DFT results

## La3Mg2Sb3O14 [R-3m]
r2SCAN results
hydrostatic pressure coefficient of the energy gap: 44.4 meV/GPa
theoretical volume deformation potential of the band gap a$_{V}$: -7.10 eV
theoretical derivative of the smallest direct gap with respect to ln V: -7.04 eV
bulk modulus (K): 160 GPa

## GaPOS$_{3}$ [P1]
r2SCAN results
hydrostatic pressure coefficient of the energy gap: -43.6 meV/GPa
theoretical volume deformation potential of the band gap a$_{V}$: 1.14 eV
theoretical derivative of the smallest direct gap with respect to ln V: 0.01 eV
bulk modulus (K): 26.1 GPa

## AgTaO$_{3}$ [R-3c]
r2SCAN results
hydrostatic pressure coefficient of the energy gap: -8.6 meV/GPa
theoretical volume deformation potential of the band gap a$_{V}$: 1.68 eV
theoretical derivative of the smallest direct gap with respect to ln V: 1.28 eV
bulk modulus (K): 195 GPa

## ZnTiO$_{3}$ [R-3c]
r2SCAN results
hydrostatic pressure coefficient of the energy gap: 14.5 meV/GPa
theoretical volume deformation potential of the band gap a$_{V}$: -3.13 eV
theoretical derivative of the smallest direct gap with respect to ln V: -2.80 eV
bulk modulus (K): 215 GPa

## CsSbClF$_{3}$ [I-42m]
r2SCAN results
hydrostatic pressure coefficient of the energy gap: -48.7 meV/GPa
theoretical volume deformation potential of the band gap a$_{V}$: 0.76 eV
theoretical derivative of the smallest direct gap with respect to ln V: 0.33 eV
bulk modulus (K): 15.6 GPa

## TaOI$_{2}$ [C2/m]
r2SCAN+rVV10 results
hydrostatic pressure coefficient of the energy gap: -14.3 meV/GPa
theoretical volume deformation potential of the band gap a$_{V}$: 0.37 eV
theoretical derivative of the smallest direct gap with respect to ln V: 0.04 eV
bulk modulus (K): 26.0 GPa

## C7H4N3OTl [P-1]
r2SCAN+rVV10 results
hydrostatic pressure coefficient of the energy gap: -132 meV/GPa
theoretical volume deformation potential of the band gap a$_{V}$: 2.01 eV
theoretical derivative of the smallest direct gap with respect to ln V: 0.84 eV
bulk modulus (K): 15.2 GPa

## MgZn4S5 [P3m1]
r2SCAN results
hydrostatic pressure coefficient of the energy gap: 56.2 meV/GPa
theoretical volume deformation potential of the band gap a$_{V}$: -4.14 eV
theoretical derivative of the smallest direct gap with respect to ln V: -4.14 eV
bulk modulus (K): 73.6 GPa

## Cu$_{2}$In$_{2}$TeS$_{3}$ [C2]
r2SCAN results
hydrostatic pressure coefficient of the energy gap: 39.8 meV/GPa
theoretical volume deformation potential of the band gap a$_{V}$: -2.62 eV
theoretical derivative of the smallest direct gap with respect to ln V: -2.62 eV
bulk modulus (K): 65.7 GPa

## monoclinic AgO
r2SCAN results
hydrostatic pressure coefficient of the energy gap: -22.8 meV/GPa
theoretical volume deformation potential of the band gap a$_{V}$: 1.66 eV
theoretical derivative of the smallest direct gap with respect to ln V: 0.40 eV
bulk modulus (K): 72.8 GPa

## C$_{6}$H$_{9}$Br$_{2}$IN$_{2}$ [P-1]
r2SCAN+rVV10 results
hydrostatic pressure coefficient of the energy gap: -72.4 meV/GPa
theoretical volume deformation potential of the band gap a$_{V}$: 0.86 eV
theoretical derivative of the smallest direct gap with respect to ln V: 0.50 eV
bulk modulus (K): 11.9 GPa

## Tl$_{4}$V$_{2}$O$_{7}$ [P-3m1]
r2SCAN results
hydrostatic pressure coefficient of the energy gap: -71.0 meV/GPa
theoretical volume deformation potential of the band gap a$_{V}$: 2.60 eV
theoretical derivative of the smallest direct gap with respect to ln V: 2.60 eV
bulk modulus (K): 36.6 GPa

## Mg$_{2}$NiWO$_{6}$ [P2$_{1}$/c]
r2SCAN+U results
hydrostatic pressure coefficient of the energy gap: -12.6 meV/GPa
theoretical volume deformation potential of the band gap a$_{V}$: 2.07 eV
logarithmic volume derivative of the magnetic moment: 0.04
bulk modulus (K): 165 GPa

## CaCoAs [P4/nmm]
r2SCAN results
hydrostatic pressure coefficient of the energy gap: -14.3 meV/GPa
theoretical volume deformation potential of the band gap a$_{V}$: 0.93 eV
theoretical derivative of the smallest direct gap with respect to ln V: 0.87 eV
logarithmic volume derivative of the magnetic moment: 0.47
bulk modulus (K): 64.9 GPa

## YSF [R-3m]
r2SCAN results
hydrostatic pressure coefficient of the energy gap: -20.2 meV/GPa
theoretical volume deformation potential of the band gap a$_{V}$: 1.67 eV
theoretical derivative of the smallest direct gap with respect to ln V: 1.45 eV
bulk modulus (K): 82.5 GPa

## PbAl2Si2O8 [C2/c]
r2SCAN results
hydrostatic pressure coefficient of the energy gap: 66.3 meV/GPa
theoretical volume deformation potential of the band gap a$_{V}$: -4.93 eV
theoretical derivative of the smallest direct gap with respect to ln V: -4.87 eV
bulk modulus (K): 74.4 GPa
measured: bulk modulus 76.4 GPa (monoclinic feldspar, single crystal, 300 K, single-crystal XRD in diamond-anvil cell)